{"formula": "orthorhombic TaV3Pt4", "sg": "Pmm2", "xc": "PET-OMat-S (machine-learned potential)", "volume [Å³/atom]": 15.2}
{"formula": "tetragonal Sc5SiS4", "sg": "I4/m", "xc": "BLYP", "volume [Å³/atom]": 19.2}
{"formula": "PbRuO3", "sg": "P21/m", "xc": "DFT-HSE06", "volume [Å³/atom]": 13.5}
{"formula": "tetragonal Pu2Pt2Ge", "sg": "P4/mbm", "xc": "PET-OMat-S (machine-learned potential)", "remark": "not the ground state", "volume [Å³/atom]": 21.4}
{"formula": "monoclinic ZrNi3Ge4", "sg": "Pm", "xc": "DFT-PBEsol", "volume [Å³/atom]": 14.6}
{"formula": "tetragonal Y2Pt5P2", "sg": "P4/mmm", "xc": "r²SCAN+rVV10", "volume [Å³/atom]": 16.8}
{"formula": "orthorhombic chlorine (Cl)", "sg": "Pbca", "case": "at p = 8 GPa", "xc": "r²SCAN+rVV10", "volume [Å³/atom]": 19.8, "experimental value": "Cl (Cmce) at ambient pressure: volume 27.53 Å³/atom (22 K, diffraction)"}
{"formula": "rhombohedral PbMgSSe", "sg": "R3m", "case": "at p = 2 GPa", "xc": "DFT-PBEsol", "volume [Å³/atom]": 22.2}
{"formula": "cubic Ba2UMnS6", "sg": "Fm-3m", "xc": "SevenNet-l3i5 (machine-learned potential)", "volume [Å³/atom]": 24.1}
{"formula": "trigonal LuScTe2", "sg": "P-3m1", "xc": "DFT-r2SCAN", "volume [Å³/atom]": 26.4}
{"formula": "tetragonal CsRb2RhO4", "sg": "I-4m2", "case": "-1% uniaxial strain parallel to [001]", "xc": "DFT-PBEsol", "volume [Å³/atom]": 20.0}
{"formula": "rhombohedral arsenic (As)", "sg": "R-3m", "xc": "DFT (LDA)", "volume [Å³/atom]": 22.5, "experimental value": "As (Cmce): volume 22.43 Å³/atom (diffraction)"}
{"formula": "tetragonal K2CuAuCl6", "sg": "I4/mmm", "xc": "DFT (LDA)", "volume [Å³/atom]": 23.1}
{"formula": "triclinic CaCu2In2S5", "sg": "P1", "xc": "PET-OMAD-S (machine-learned potential)", "volume [Å³/atom]": 22.3}
{"formula": "rhombohedral AsP3", "sg": "R3m", "xc": "r²SCAN+D3(BJ)", "volume [Å³/atom]": 19.6}
{"formula": "rhombohedral Nb4W2CoCu", "sg": "R-3m", "xc": "DFT-HSE06", "volume [Å³/atom]": 16.0}
{"formula": "tetragonal chrome carbide (Cr3C2)", "sg": "P4/mbm", "xc": "OFR2", "volume [Å³/atom]": 8.4, "experimental value": "Cr3C2 (Pnma): volume 8.98 Å³/atom (diffraction)"}
{"formula": "trigonal mercuric oxide (HgO)", "sg": "P3221", "xc": "PET-OMAD-S+D3(BJ) (machine-learned potential)", "volume [Å³/atom]": 15.4, "experimental value": "HgO (Imm2): volume 16.13 Å³/atom (diffraction)"}
{"formula": "NbV2Sn", "sg": "Ama2", "xc": "PET-MAD-S 1.6 (machine-learned potential)", "volume [Å³/atom]": 16.2}
{"formula": "D022 niobium trialuminide", "case": "ε_biax = +1% in the (110) plane", "xc": "revTPSS", "volume [Å³/atom]": 16.0}
{"formula": "tetragonal TiVMoGa4", "sg": "I-4m2", "xc": "r²SCAN+SOC", "volume [Å³/atom]": 15.1}
{"formula": "orthorhombic Mg2CdZnO4", "sg": "Cmmm", "xc": "SevenNet-0 (machine-learned potential)", "volume [Å³/atom]": 10.9}
{"formula": "orthorhombic Ga4AlAsP4", "sg": "Imm2", "xc": "PET-OMAD-S (machine-learned potential)", "volume [Å³/atom]": 20.7}
{"formula": "tetragonal ZrSi3C2Ge2", "sg": "P-4m2", "xc": "DFT-r2SCAN", "volume [Å³/atom]": 15.3}